orthorhombic ZrNbGe<sub>2</sub>O<sub>8</sub> (#71), pressure: 5 GPa | r2SCAN meta-GGA | density of states within about 0.4 eV of the Fermi energy: 0.138 states/eV per atom
chalcopyrite GaAlN<sub>2</sub> | GLLB-SC | calculated band gap: 4.6 eV
rhombohedral Ge<sub>4</sub>S<sub>6</sub>SeTe (#160) | r2SCAN meta-GGA | volume per atom: 21 Å³ per atom
InGaS2 (P21/m) | PET-OMAD-S (machine-learned potential) | volume per atom: 27 Å³ per atom
tetragonal Cu-Ir-Hg compound Cu<sub>2</sub>IrHg (#123) | AM05 | density of states within about 0.2 eV of the Fermi energy: 0.570 states/eV per atom | mean magnitude of the group velocity on the Fermi surface: 4.388 10⁵ m/s
rhombohedral Ga<sub>5</sub>N<sub>3</sub>P<sub>2</sub> (#166) | r²SCAN+SOC | density of states within about 0.2 eV of the Fermi energy: 0.208 states/eV per atom
CaRhAg (Imma) | DFT (PBEsol) | lowest zone-center optical phonon frequency (negative if imaginary): 69.42 1/cm | λ: 0.495 | mean free path of electrons at 300 K: 4.933 nm
tetragonal TiSi<sub>4</sub>C<sub>5</sub> (#82) | PET-OMAD-S (machine-learned potential) | enthalpy of formation: -0.1 eV/atom
Sb2OS2 (Cmc21) | r²SCAN+D3(BJ) (remark: doubtful: it relaxed to a cell whose proportions differ from the given one's by over 8%) | volume per atom: 21 Å³ per atom; vs experiment: Sb2OS2 (P-1): volume 22.01 Å³/atom (diffraction)
Au2GaBS4 (I-4) | r²SCAN+D4 | directionally averaged hole effective mass (harmonic mean): 0.744 m_e
trigonal tin tungsten molybdenum telluride (Sn<sub>2</sub>WMoTe<sub>8</sub>) (#156) | r²SCAN+rVV10 | density of states within about 0.4 eV of the Fermi energy: 0.351 states/eV per atom
YScS2 (P4/mmm) | PET-OMAD-S (machine-learned potential) | v<sub>t</sub> (polycrystal): 3.255 km s⁻¹ | Debye temperature (elastic): 406.6 K